Computed values

crystal	space group	functional	remark	result	experimental value
PtAl2	Fm-3m, #225	r2SCAN meta-GGA	-	enthalpy of formation -0.98 eV atom⁻¹	formation enthalpy -252 kJ/mol (quoted from the de Boer and Pretorius compilations)
Ti3O	P-31c, #163	RPBE//rev-vdW-DF2	not checked against measurements	enthalpy of formation -1.29 eV atom⁻¹	-
Th2S3-type Ti2O3	Pnma	r2SCAN+rVV10//rev-vdW-DF2	not checked against measurements	enthalpy of formation -3.25 eV atom⁻¹	Ti2O3 (β, R-3c): formation enthalpy -1520.9 kJ/mol (298 K)
NbI5	P-1, #2	RPBE//rev-vdW-DF2	not checked against measurements; has imaginary modes	enthalpy of formation (from solid Nb and I₂ gas) -0.43 eV atom⁻¹	-